PBE run on orthorhombic HfTiSi4 (F222) finished: V/N = 15.3 Å^3/atom
PBE run on cubic Li2Te (Fm-3m), under an applied pressure of 4 GPa finished: V/N = 20.4 Å^3/atom; vs experiment: Li2Te (Fm-3m) at ambient pressure: volume 22.93 Å³/atom (diffraction)
PET-OMAD-S (machine-learned potential) run on trigonal Ta2WMo2C5 (P3m1) finished: V/N = 10.6 Å^3/atom
PBEsol run on orthorhombic NiMn (Amm2), under an applied pressure of 10 GPa finished: V/N = 10.2 Å^3/atom; vs experiment: NiMn (P4/mmm) at ambient pressure: volume 11.89 Å³/atom (diffraction)